First-principles data

When the (100) surface of Rh3NiB2 [C2/m] (16.4 Å film) is calculated with DFT (r2SCAN), the density of states within about 0.2 eV of the Fermi level is 0.724 states/eV per atom.
When Pt₄Ni₃PdAu₄Ga₄ [I4mm, No. 107] is calculated with DFT (PBEsol), the volume is 14.3 Å³ per atom.
When Zr_{Hf} in YHfB₄ [P3̄m1, No. 164] (1 out of 9) is calculated with DFT (PBEsol), the density of states within about 0.4 eV of the Fermi level is 0.226 states/eV per atom.
When Ta_{Sc} (site 2 of 2) in MgSc₄In₃ [Pmma, No. 51] (1 out of 16) is calculated with DFT (r2SCAN), the density of states within about 0.4 eV of the Fermi level is 0.741 states/eV per atom.
When BaSr₃O₄ [Amm2, No. 38] is calculated with AM05, the theoretical band gap is 2.22 eV.
When Se_{O} (site 3 of 3) in Na₂TeO₃ [P2₁/c, No. 14] (1 out of 24) is calculated with r²SCAN0, the theoretical widest gap near the Fermi level is 5.110 eV and the theoretical gap between filled and empty levels is 5.110 eV.
When the (001) surface of Ca3Ni4In4 [I-43m] (3.8 Å film) is calculated with hybrid DFT (HSE06), the density of states within about 0.2 eV of the Fermi level is 0.559 states/eV per atom.
We ran DFT (PBEsol) on Pd₃Au₃Cu₂ [Immm, No. 71] and found that its formation energy is -0.12 eV per atom.
When neutral Xeᵢ in LiRuF₆ [P312, No. 149] (24-atom simulation cell) is calculated with DFT (PBEsol), the net spin moment of the cell is 6.999 μB and the largest spin moment on one atom is 1.997 μB.
When a (0001) slab of CaAu₃Zn₃ [P6₃/m, No. 176] (4.2 Å thick film) is calculated with DFT (PBEsol), the theoretical band gap is 0.00 eV.
We ran DFT (PBEsol) on a (1 0 0) slab of Sn₃TeSe₃ [P2₁/m, No. 11] (8.8 Å thick film) and found that its density of states within about 0.2 eV of the Fermi level is 0.300 states/eV per atom.
We ran r²SCAN+SOC on a (0 1 0) slab of Zr₃Ti₂TaN₆ [C2/m, No. 12] (4.7 Å thick film) and found that its density of states within about 0.2 eV of the Fermi level is 0.547 states/eV per atom.
We ran DFT (r2SCAN) on the (100) surface of In2STe2 [Imm2] (8.7 Å film) and found that its surface energy is 0.32 J/m².
We ran hybrid DFT (HSE06) on Co_{V} in D022 VAl₃ (1 out of 9) and found that its density of states within about 0.4 eV of the Fermi level is 0.154 states/eV per atom.
We ran hybrid DFT (HSE06) on the (10-10) surface of Hf2NiAsP [P63/mmc] (9.8 Å film) and found that its density of states within about 0.2 eV of the Fermi level is 0.345 states/eV per atom.
When a (112̄0) slab of Ga₃AlPSb₃ [P3m1, No. 156] (6.3 Å thick film) is calculated with DFT (r2SCAN), the electron affinity is 4.53 eV.
We ran hybrid DFT (HSE06) on Sn_{Ge} (6-fold site) in Ta₁₀Ge₇ [P3̄1m, No. 162] (1 out of 14) and found that its substitution energy is 2.53 eV.
We ran rVV10 on neutral Va_{O} in POF [P2₁, No. 4] (36-site supercell, all Δμ = 0 relative to the elemental phases) and found that its formation energy is 3.80 eV.
We ran hybrid DFT (HSE06) on Li₂BrI [Cm, No. 8] and found that its theoretical smallest direct gap is 5.308 eV.
When a (1 0 0) slab of Y₂IrGe [P2₁/m, No. 11] (10.7 Å thick film) is calculated with optB88-vdW, the density of states within about 0.2 eV of the Fermi level is 0.825 states/eV per atom.
We ran hybrid DFT (HSE06) on a vanadium-for-titanium substitution in Ti₂ZnN MAX phase (1 out of 16) and found that its substitution energy is 0.84 eV.
We ran DFT (PBEsol) on Ga_{Fe} in FeIr₃ [Pm3̄m, No. 221] (1 out of 8) (remark: doubtful: the cells may be in different spin or electronic states, so their differences needn't come from the stated change) and found that its lattice constant a is 3.774 Å, its mean distance from the doped site to its 12 nearest neighbours is 2.705 Å and its change in volume per atom is 2.219 %.
When K₃AgH₄ [Imm2, No. 44] is calculated with DFT (r2SCAN) (remark: doubtful), the hole mass (harmonic mean over directions) is 1.479 m_e.
When TaW₂Sn [Ama2, No. 40] is calculated with MACE-MPA-0 (machine-learned potential), the transverse speed of sound in a polycrystal is 2.327 km/s and the elastic Debye temperature is 301.9 K.
When Si substituting for Ga (site 2 of 2) in Sc3In3Ga2N8 [P2/m] (1 in 4) is calculated with hybrid DFT (HSE06), the theoretical widest gap near the Fermi level is 1.515 eV and the theoretical gap between filled and empty levels is 0.000 eV.
Experimentally, YVO4 (I41/amd) has a Young's modulus of 133 GPa, a C11 of 244.5 GPa (zircon, 300 K, ultrasonic), a C12 of 48.9 GPa, a C13 of 81.2 GPa and a C33 of 313.7 GPa (zircon, 300 K, ultrasonic). When YVO₄ [I4₁/amd, No. 141] is calculated with PET-OMat-S+D3(BJ) (machine-learned potential), the shear modulus (Hill average) is 48.06 GPa, the Young's modulus (Hill average) is 128.5 GPa, the elastic constant C11 is 235.3 GPa, the elastic constant C12 is 51.78 GPa, the elastic constant C13 is 83.33 GPa and the elastic constant C33 is 292.2 GPa.
We ran hybrid DFT (HSE06) on neutral Oᵢ in Sc₂S₃ [C2/c, No. 15] (30-atom supercell, Sc-rich conditions) (remark: doubtful: it includes the strain energy of another functional's geometry) and found that its formation energy is -0.82 eV.
When a (1 1 0) slab of In₂PBi [I4̄2d, No. 122] (8.9 Å thick film) is calculated with DFT (r2SCAN), the surface energy is 0.46 J/m².
We ran AM05 on the (100) surface of FePt2Ni [I-4m2] (5.6 Å film) (remark: doubtful) and found that its spin polarisation near the Fermi level is -49.08 %.
When Pt₂NiCuAl₆ [P3m1, No. 156] is calculated with MACE-MPA-0 (machine-learned potential), the shear modulus (Hill average) is 69.26 GPa, the Young's modulus (Hill average) is 178.1 GPa, the elastic constant C11 is 218.2 GPa, the elastic constant C12 is 93.09 GPa, the elastic constant C13 is 88.06 GPa and the elastic constant C33 is 275.9 GPa.
We ran vdW-DF2 on neutral Va_{V} in Cu₃VS₄ [I4̄2m, No. 121] (32-atom simulation cell) (remark: doubtful) and found that its net spin moment of the cell is 0.025 μB and its largest spin moment on one atom is 0.002 μB.
When TiNb5Co16Al2 [Fmmm] is calculated with DFT (r2SCAN), the theoretical band gap is 0.00 eV.